Computed values

With r2SCANh, we obtain for lithium niobite (P63/mmc) (+2.4% biaxial strain in the (11-20) plane, other dimensions held) a theoretical E_g^dir of 2.180 eV.
With r2SCAN, we obtain for K2HSBr (P21/m) an average volume per atom of 28.4 Å³ per atom.
With HSE06, we obtain for Cd2ZnSSe2 (P3m1) a theoretical E_g^dir of 1.626 eV.
Calculations on CaMnAs (P4/nmm) (on the lattice of BaMnAs) with HSE06+D3(BJ) (remark: doubtful: it relaxed to a cell whose proportions differ from the given one's by over 8%) yield a lowest q = 0 optical phonon frequency ν_opt (minus sign if imaginary) of 84.62 1/cm.
Calculations on rocksalt cadmium sulfide (+1% biaxial strain in the (110) plane, other dimensions held) with LDA (remark: without LO-TO splitting) yield an ω_max(Γ) of 137 1/cm. As measured, CdS (F-43m) has a highest zone-centre phonon of 246 cm⁻¹ (film, 4.1 nm, 100 K, in situ resonant Raman).
With PBEsol, we obtain for BSiAsN4 (R3) a bulk modulus K of 186 GPa.
With r2SCAN+SOC, we obtain for Ga5N3As2 (R3m) (on the lattice of Ga5N3P2) a N(E) within ~0.2 eV of E_F of 0.046 states/eV per atom.
With SevenNet-0 (machine-learned potential), we obtain for Ti2ZnGa (P4/mmm) a Hill shear modulus of 33.01 GPa, a Young's modulus E in the Hill approximation of 91.12 GPa, a single-crystal elastic constant C11 of 142.3 GPa, a single-crystal elastic constant C12 of 114.2 GPa, a single-crystal elastic constant C13 of 111.7 GPa and a single-crystal elastic constant C33 of 193.0 GPa.